## MnNi (space group R-3m, no. 166)
MEAM (force field) results
volume per atom: 11.7 Å3/atom
experiment: MnNi (P4/mmm): volume = 11.89 Å³/atom (diffraction)